| formula | space group | case | experiment | theory | remark | computed band gap [eV] |
|---|---|---|---|---|---|---|
| wurtzite SiGe | P63mc | -2% uniaxial strain along [1-100] | Si0.5Ge0.5 (alloy, amorphous): optical gap = 1.43 eV (film, hydrogenated a-Si,Ge:H, about 50 at.% Ge, magnetron sputtered, Tauc plot) | DFT (LDA) | doubtful: the gap is so narrow that the bands may be crossed or inverted | 0.08 |
| ordered AlSe0.75S0.25 | P3m1 | fixed Ga4Se3S cell | - | DFT (LDA) | - | 0.84 |
| Cl6 Cs2 Pb1 Sn1 | P4/mmm | - | - | HSE06@PBE | - | 1.99 |
| cubic SrTiO3 | Pm-3m | +2.4% uniaxial strain along [111] | unstrained SrTiO3 (Pm-3m): band gap = 3.2 eV (powder, photoelectrochemical photocurrent spectrum) | GLLB-SC | - | 3.92 |